Computed values

Boltzmann equation in r2SCAN+rVV10 run on MoTeSe in P3̄m1, no. 164 finished: ratio of coherence conductivity κ_c to total lattice thermal conductivity κ_L at 300 K (BTE with the r2SCAN functional) = 0.14 %, κ_L,max/κ_L,min at 300 K (r2SCAN, BTE) = 15.95, lowest directional κ_L at 300 K (r2SCAN, phonon BTE) = 1.99 W/m-K, mean relative phonon linewidth at 300 K (BTE, r2SCAN) = 0.36 %, BTE-calculated mean phonon thermal conductivity κ_ph at 300 K using the r²SCAN functional = 21.81 W/m-K
Boltzmann equation in r2SCAN run on Mg3V2O8 in Cmce finished: ratio of coherence conductivity κ_c to total lattice thermal conductivity κ_L at 300 K (BTE with the r2SCAN functional) = 6.00 %, κ_L,max/κ_L,min at 300 K (r2SCAN, BTE) = 1.22, lowest directional κ_L at 300 K (r2SCAN, phonon BTE) = 8.66 W/m-K, mean relative phonon linewidth at 300 K (BTE, r2SCAN) = 1.40 %, κ_l,avg at T = 300 K (r²SCAN) = 9.52 W/m-K
Boltzmann equation in r2SCAN run on BeCdGe₂P₄ in I4̄, no. 82 finished: ratio of coherence conductivity κ_c to total lattice thermal conductivity κ_L at 300 K (BTE with the r2SCAN functional) = 0.28 %, κ_L,max/κ_L,min at 300 K (r2SCAN, BTE) = 1.22, lowest directional κ_L at 300 K (r2SCAN, phonon BTE) = 17.59 W/m-K, mean relative phonon linewidth at 300 K (BTE, r2SCAN) = 0.47 %, BTE-calculated mean phonon thermal conductivity κ_ph at 300 K using the r²SCAN functional = 20.17 W/m-K
Boltzmann equation in r2SCAN+D4 run on GaAl₂Te₃ in C2/m, no. 12 finished: ratio of coherence conductivity κ_c to total lattice thermal conductivity κ_L at 300 K (BTE with the r2SCAN functional) = 1.00 %, BTE-calculated mean phonon thermal conductivity κ_ph at 300 K using the r²SCAN functional = 6.07 W/m-K, r2SCAN+vdW average phonon linewidth-to-frequency ratio at 300 K = 0.7 %, lowest directional κ_L at 300 K (r2SCAN, phonon BTE) = 0.87 W/m-K, κ_L,max/κ_L,min (r2SCAN+vdW, 300 K) = 14.6
Boltzmann equation in r2SCAN run on aluminum arsenide (AlAs) finished: ratio of coherence conductivity κ_c to total lattice thermal conductivity κ_L at 300 K (BTE with the r2SCAN functional) = 0.32 %, κ_L,max/κ_L,min at 300 K (r2SCAN, BTE) = 1.00, lattice thermal conductivity along the least conductive direction at 300 K (r2SCAN) = 101.9 W/m-K, mean relative phonon linewidth at 300 K (BTE, r2SCAN) = 0.28 %, BTE-calculated mean phonon thermal conductivity κ_ph at 300 K using the r²SCAN functional = 101.92 W/m-K; vs expt.: thermal conductivity 0.8 W/(cm K) (300 K)
Boltzmann equation in r2SCAN+rVV10 run on Ga₂SiTe in I4̄2d, no. 122 finished: ratio of coherence conductivity κ_c to total lattice thermal conductivity κ_L at 300 K (BTE with the r2SCAN functional) = 1.00 %, κ_L,max/κ_L,min at 300 K (r2SCAN, BTE) = 1.15, lowest directional κ_L at 300 K (r2SCAN, phonon BTE) = 11.13 W/m-K, mean relative phonon linewidth at 300 K (BTE, r2SCAN) = 0.60 %, average lattice thermal conductivity at 300 K (r2SCAN+rVV10) = 12.2 W/m-K
Boltzmann equation in r2SCAN run on Cu2CdSiSe2S2 in C2 finished: ratio of coherence conductivity κ_c to total lattice thermal conductivity κ_L at 300 K (BTE with the r2SCAN functional) = 2.98 %, ratio of the largest to the smallest principal lattice thermal conductivity at 300 K calculated with r2SCAN = 1.2, lattice thermal conductivity along the least conductive direction at 300 K (r2SCAN) = 2.93 W/m-K, mean fractional phonon linewidth ⟨Γ/ω⟩ at T = 300 K from r²SCAN = 3.4 %, BTE-calculated mean phonon thermal conductivity κ_ph at 300 K using the r²SCAN functional = 3.27 W/m-K
Boltzmann equation in r2SCAN+rVV10 run on Ag₂AlBSe₄ in I4̄, no. 82 finished: ratio of coherence conductivity κ_c to total lattice thermal conductivity κ_L at 300 K (BTE with the r2SCAN functional) = 24.00 %, κ_L,max/κ_L,min at 300 K (r2SCAN, BTE) = 1.38, lowest directional κ_L at 300 K (r2SCAN, phonon BTE) = 0.57 W/m-K, mean relative phonon linewidth at 300 K (BTE, r2SCAN) = 5.10 %, BTE-calculated mean phonon thermal conductivity κ_ph at 300 K using the r²SCAN functional = 0.72 W/m-K
Boltzmann equation in r2SCAN run on Ga₄SnSb₂Te in I4̄2m, no. 121 finished: ratio of coherence conductivity κ_c to total lattice thermal conductivity κ_L at 300 K (BTE with the r2SCAN functional) = 0.89 %, κ_L,max/κ_L,min at 300 K (r2SCAN, BTE) = 1.13, lowest directional κ_L at 300 K (r2SCAN, phonon BTE) = 12.49 W/m-K, mean relative phonon linewidth at 300 K (BTE, r2SCAN) = 0.71 %, BTE-calculated mean phonon thermal conductivity κ_ph at 300 K using the r²SCAN functional = 13.53 W/m-K
Boltzmann equation in r2SCAN run on Sr₃Al₂As₄ in C2/c, no. 15 finished: ratio of coherence conductivity κ_c to total lattice thermal conductivity κ_L at 300 K (BTE with the r2SCAN functional) = 10.00 %, κ_L,max/κ_L,min at 300 K (r2SCAN, BTE) = 1.31, lowest directional κ_L at 300 K (r2SCAN, phonon BTE) = 1.48 W/m-K, mean fractional phonon linewidth ⟨Γ/ω⟩ at T = 300 K from r²SCAN = 1.4 %, BTE-calculated mean phonon thermal conductivity κ_ph at 300 K using the r²SCAN functional = 1.78 W/m-K
Boltzmann equation in r2SCAN run on gamma-yttrium pyrosilicate in P2₁/c, no. 14 finished: ratio of coherence conductivity κ_c to total lattice thermal conductivity κ_L at 300 K (BTE with the r2SCAN functional) = 6.47 %, κ_L,max/κ_L,min at 300 K (r2SCAN, BTE) = 1.23, lowest directional κ_L at 300 K (r2SCAN, phonon BTE) = 5.33 W/m-K, mean fractional phonon linewidth ⟨Γ/ω⟩ at T = 300 K from r²SCAN = 1.8 %, κ_l,avg at T = 300 K (r²SCAN) = 5.87 W/m-K; vs expt.: Y2Si2O7 (C2/m): thermal conductivity 6.5 W/(m K) (polycrystal, 295 K, TDTR on single grains)
Boltzmann equation in r2SCAN+rVV10 run on Ba₂ZnS₃ in Pnma, no. 62 finished: ratio of coherence conductivity κ_c to total lattice thermal conductivity κ_L at 300 K (BTE with the r2SCAN functional) = 7.10 %, κ_L,max/κ_L,min at 300 K (r2SCAN, BTE) = 1.35, vdW-corrected r2SCAN phonon thermal conductivity κ_ph in the direction of poorest heat conduction at 300 K = 1.90 W/m-K, mean relative phonon linewidth at 300 K (BTE, r2SCAN) = 2.03 %, BTE-calculated mean phonon thermal conductivity κ_ph at 300 K using the r²SCAN functional = 2.21 W/m-K
Boltzmann equation in r2SCAN run on Sr₃Ga₂O₆ in I4/mmm, no. 139 finished: ratio of coherence conductivity κ_c to total lattice thermal conductivity κ_L at 300 K (BTE with the r2SCAN functional) = 9.65 %, κ_L,max/κ_L,min at 300 K (r2SCAN, BTE) = 1.37, lowest directional κ_L at 300 K (r2SCAN, phonon BTE) = 4.54 W/m-K, mean fractional phonon linewidth ⟨Γ/ω⟩ at T = 300 K from r²SCAN = 3.0 %, κ_l,avg at T = 300 K (r²SCAN) = 5.65 W/m-K
Boltzmann equation in r2SCAN+rVV10 run on CaZn₂P₂ in P3̄m1, no. 164 finished: ratio of coherence conductivity κ_c to total lattice thermal conductivity κ_L at 300 K (BTE with the r2SCAN functional) = 1.66 %, κ_L,max/κ_L,min at 300 K (r2SCAN, BTE) = 1.51, lowest directional κ_L at 300 K (r2SCAN, phonon BTE) = 5.30 W/m-K, mean relative phonon linewidth at 300 K (BTE, r2SCAN) = 2.19 %, BTE-calculated mean phonon thermal conductivity κ_ph at 300 K using the r²SCAN functional = 7.09 W/m-K; vs expt.: thermal conductivity 3.3 W/(m K) (295 K, experimental lattice thermal conductivity)
Boltzmann equation in r2SCAN run on Li₂TaNbO₆ in R3, no. 146 finished: ratio of coherence conductivity κ_c to total lattice thermal conductivity κ_L at 300 K (BTE with the r2SCAN functional) = 8.95 %, κ_L,max/κ_L,min at 300 K (r2SCAN, BTE) = 1.33, lattice thermal conductivity along the least conductive direction at 300 K (r2SCAN) = 4.42 W/m-K, mean relative phonon linewidth at 300 K (BTE, r2SCAN) = 2.79 %, BTE-calculated mean phonon thermal conductivity κ_ph at 300 K using the r²SCAN functional = 4.91 W/m-K
Boltzmann equation in r2SCAN run on AgGaSeS in Cc, no. 9 finished: ratio of coherence conductivity κ_c to total lattice thermal conductivity κ_L at 300 K (BTE with the r2SCAN functional) = 15.62 %, κ_L,max/κ_L,min at 300 K (r2SCAN, BTE) = 1.18, lowest directional κ_L at 300 K (r2SCAN, phonon BTE) = 0.69 W/m-K, mean relative phonon linewidth at 300 K (BTE, r2SCAN) = 4.19 %, BTE-calculated mean phonon thermal conductivity κ_ph at 300 K using the r²SCAN functional = 0.73 W/m-K